1. Pb2AlBiO6 in Fm-3m, #225: revPBE theoretical bandgap 0.00 eV
2. cubic double perovskite MgSr2TeO6: LAK theoretical bandgap 3.58 eV
3. PbSi7C8 in P3m1: GFN1-xTB (tight binding) theoretical bandgap 1.51 eV
4. BaCaYNbO6 in F-43m, #216: r2SCAN theoretical bandgap 3.45 eV
5. orthorhombic perovskite potassium niobium oxide: GW (G0W0@PBE) theoretical bandgap 3.18 eV
6. TiIrNi2Si4 in Pm, #6, using the TiIrPd2Si4 cell parameters: LDA theoretical bandgap 0.00 eV
7. ordered Hf0.25Zr0.5Ti0.25O2 in I-42m, #121, (110)-plane biaxial strain: -2%: HSE06 theoretical bandgap 5.10 eV
8. B2NP in R3m, #160: r2SCAN theoretical bandgap 0.39 eV
9. SnO2 in Fd-3m: r2SCAN (remark: doubtful) theoretical bandgap 2.40 eV [experiment: SnO2 (rutile, P42/mnm): band gap 3.8 eV (powder, UV-vis-NIR diffuse reflectance)]
10. Zr3Si3N8 in R3, #146: LDA theoretical bandgap 2.34 eV
11. 2H-Si0.5Ge0.5, (10-10)-plane biaxial strain: +2.4%: PBE0 theoretical bandgap 1.34 eV [experiment: Si0.5Ge0.5 (alloy, amorphous): optical gap 1.45 eV (film, hydrogenated a-Si,Ge:H, about 50 at.% Ge, glow discharge, Tauc plot)]
12. Ti3SiO8 in C2/m, #12: mBJ theoretical bandgap 2.54 eV
13. ordered Sn0.5Si0.5O2 in I4_1/amd, #141: WC theoretical bandgap 2.23 eV
14. Lu2RuFeSi2 in P-4m2, #115, using the Ce2RuFeSi2 cell parameters: LDA (VWN) theoretical bandgap 0.00 eV
15. ZnCl2 in Ibam: PBEsol theoretical bandgap 4.01 eV
16. Ga2AlP3 in I-4m2, #119: GW (G0W0@PBEsol) theoretical bandgap 2.22 eV